| formula | space group | case | theory | remark | result | measured |
|---|---|---|---|---|---|---|
| V2GaC | R3m | - | PBEsol | without LO-TO splitting | highest optical phonon frequency at Γ 723 1/cm | - |
| monoclinic LiHg2TlSe2O2 | C2 | - | LDA | - | DOS within ~0.2 eV of E_F 0.086 states/eV per atom | - |
| CaPdTe | F-43m | - | PBEsol | - | lowest zone-centre optic mode frequency (negative when imaginary) 110.6 1/cm | - |
| tetragonal CoAl2 | P4/mmm | - | HSE06 | - | polycrystalline transverse sound velocity 4.159 km s⁻¹; θ_D from the mean sound velocity 566.0 K | - |
| monoclinic SrTlGaP2 | C2/m | - | HSE06 | - | ΔE_f -0.6 eV per atom | - |
| tetradymite-type Sb2SeTe2 | R-3m | at 4 GPa | HSE06+D3(BJ) | - | mean atomic volume 27 Å³/atom | Sb2SeTe2 (R-3m) at ambient pressure: volume 30.32 Å³/atom (302 K, diffraction) |
| orthorhombic Ba2MgInZn2Ga4 | C222 | -1% biaxial strain in the (001) plane | r2SCAN | - | lowest zone-centre optic mode frequency (negative when imaginary) 56.66 1/cm | - |
| tetragonal CdCN2 | I-4m2 | - | HSE06 | - | calculated lowest direct band-gap energy E_dir 4.326 eV | - |
| stannite Cu2CdSiTe4 | - | -3% uniaxial strain along [100] | PBEsol | - | lowest zone-centre optic mode frequency (negative when imaginary) 40.30 1/cm | - |
| monoclinic SnSi5 | C2/m | - | optB88-vdW | - | calculated lowest direct band-gap energy E_dir 0.569 eV | - |
| tetragonal SiS2 | - | +3.38% shear strain between [110] and [001] | PBEsol | without LO-TO splitting | highest optical phonon frequency at Γ 541 1/cm | unstrained SiS2 (bulk chain structure of edge-sharing tetrahedra, Ibam): highest zone-centre phonon 630 cm⁻¹ (Raman) |
| rhombohedral CoNiGeSi3 | R3m | +0.8% uniaxial strain along [0001] | PBEsol | - | calculated electronic band gap 0.0 eV | - |
| rhombohedral BiSb3Se2Te4 | R3m | - | r2SCAN+D3(BJ) | - | ΔE_f -0.2 eV per atom | - |
| monoclinic Cu2B2SSe3 | C2 | - | PBEsol | - | average electron effective mass 0.43 m₀ | - |
| rhombohedral Ca2BiSbO6 | R3 | - | PBEsol | - | bulk modulus 122 GPa | - |
| MgAl2O4 spinel | - | -3% uniaxial strain along [111] | HSE06 | - | calculated lowest direct band-gap energy E_dir 7.181 eV | - |